First-principles data

Al<sub>6</sub>TaTi (space group P4/mmm), -0.5% biaxial strain in the (001) plane | EAM (force field) | volume 17 Å³/atom
BaCaTi2O6 (space group P4/mmm), -0.8% uniaxial strain along [110] | CHGNet 0.3.0 (machine-learned potential) | volume 12 Å³/atom
SnMgSTe (space group P4/mmm), at 1.5 GPa | DFT-LDA | volume 24 Å³/atom
LaTiO3 (space group P3m1) | SevenNet-l3i5 (machine-learned potential) | volume 14 Å³/atom; vs lab value: LaTiO3 (Pm-3m): volume = 12.05 Å³/atom (diffraction)
Al<sub>2</sub>NiNb (space group I-4m2) | r²SCAN | volume 15 Å³/atom
HgCdSSe (space group R3m), +1.6% uniaxial strain along [0001] | DFT-LDA | volume 26 Å³/atom
Zr<sub>2</sub>TiHfS<sub>8</sub> (space group C222) | PET-OMat-S (machine-learned potential) | volume 23 Å³/atom
beta-NiZn (space group Pm-3m) | GGA-PBEsol | volume 11 Å³/atom; vs lab value: volume = 12.30 Å³/atom (diffraction)